First-principles data

[optB86b-vdW] pyrite FeS2: lattice parameter a = 5.384 Å [experimental value: a = 5.429 Å (pyrite, polycrystal, natural mineral in ore, XRD Rietveld refinement)]
[r²SCAN] beta-LiAl in Fd-3m, cubic: lattice parameter a = 6.341 Å [experimental value: a = 6.376 Å (NaTl type, 300 K)]
[vdW-DF-cx] linnaeite (Co3S4): lattice parameter a = 9.194 Å [experimental value: a = 9.416 Å (spinel)]
[rev-vdW-DF2] CuAl2O4 spinel: lattice parameter a = 8.125 Å [experimental value: a = 8.09 Å (H1_1 (spinel type), diffraction)]
[HSE] cubic Ni2TiSn in Fm-3m, cubic: lattice parameter a = 6.056 Å [experimental value: a = 6.095 Å (full-Heusler cubic, powder)]
[r²SCAN+D3] cubic NaBa4Sb3O12 in Im-3m, cubic: lattice parameter a = 8.269 Å [experimental value: a = 8.278 Å (298 K, diffraction)]
[optB86b-vdW] triclinic RuP4: lattice parameter a = 4.736 Å, lattice constant b = 7.176 Å, unit cell dimension c = 7.560 Å, lattice angle α = 111.10 degrees, interaxial angle β = 90.39 degrees, interaxial angle gamma = 100.49 degrees [experimental value: a = 4.713 Å (diffraction, on the paper's own axes)]
[revPBE+D3] CdCl2-type CoCl2 in R-3m (remark: D3 may have made this false): lattice parameter a = 3.498 Å, unit cell dimension c = 16.962 Å [experimental value: a = 3.553, c = 17.41 Å (CdCl2 type, 298 K)]
[RPBE] orthorhombic MoI2 in Cmce, orthorhombic (remark: it relaxed far from the starting structure): lattice parameter a = 19.209 Å, lattice constant b = 13.226 Å, unit cell dimension c = 13.225 Å [experimental value: a = 15.803, b = 12.562, c = 12.562 Å (diffraction, on the paper's own axes)]
[AM05] scheelite SrWO4: lattice parameter a = 5.434 Å, unit cell dimension c = 11.960 Å [experimental value: a = 5.416, c = 11.95 Å (scheelite)]
[optB86b-vdW] millerite (NiS) in R3m, rhombohedral: lattice parameter a = 9.509 Å, unit cell dimension c = 3.133 Å [experimental value: a = 9.616, c = 3.152 Å (millerite, 298 K, X-ray diffraction)]
[revPBE+D3] cubic Na2WO4: lattice parameter a = 9.149 Å [experimental value: a = 9.13 Å (298 K, time-of-flight neutron powder diffraction)]
[revPBE] orthorhombic PbB4O7 in Pmn2_1, orthorhombic: lattice parameter a = 11.045 Å, lattice constant b = 4.533 Å, unit cell dimension c = 4.322 Å [experimental value: a = 10.86, b = 4.463, c = 4.251 Å (293 K, diffraction, on the paper's own axes)]
[HSE] orthorhombic PdS2: lattice parameter a = 5.436 Å, lattice constant b = 5.528 Å, unit cell dimension c = 8.822 Å [experimental value: a = 5.46, b = 5.541, c = 7.531 Å (powder, on the paper's own axes)]
[vdW-DF2] monoclinic Rb3Nb2AsSe11 in Cc, monoclinic: lattice parameter a = 15.791 Å, lattice constant b = 13.773 Å, unit cell dimension c = 10.412 Å, interaxial angle β = 100.16 degrees
[SCAN] MAX-phase Cr2AlC: lattice parameter a = 2.846 Å, unit cell dimension c = 12.735 Å [experimental value: a = 2.86, c = 12.82 Å (H phase)]